compound, symmetry, case, functional, remark, volume per atom [Å^3/atom], measured
Ba2AlTaO6, P4/mmm, -, hybrid DFT (HSE06), -, 12.8, -
TiSi2C3, P3m1, -, DFT (LDA), -, 10.9, -
hexagonal Sb2Te, -, -0.75% biaxial strain in the (10-10) plane, rVV10, -, 33.4, -
Rh, I4/mmm, -, DFT (PBEsol), -, 13.8, Rh (Fm-3m): volume = 13.75 Å³/atom (diffraction)
CsMgSbBr6, P312, -, DFT (r2SCAN), -, 40.0, -
NbRu3Co2, P-6m2, -, r2SCAN+rVV10, -, 13.3, -
LaScPt2Ga2, P-3m1, -, DFT (PBEsol), -, 19.4, -
Mn2Co3Ga, Cmmm, -, HISS, doubtful: it relaxed to a cell whose proportions differ from the given one's by over 8%, 13.9, -
Cs2K2Cd4AsP3, Cm, -, HISS, -, 30.7, -
Au2CdSiTe4, I-4, -, optB88-vdW, -, 32.3, -
Ti4PAsBi2, P2/m, -, r2SCAN+SOC, -, 19.6, -
Mo2WRu3Ni6, C2/m, -3.6% biaxial strain in the (001) plane, DFT (r2SCAN), -, 11.9, -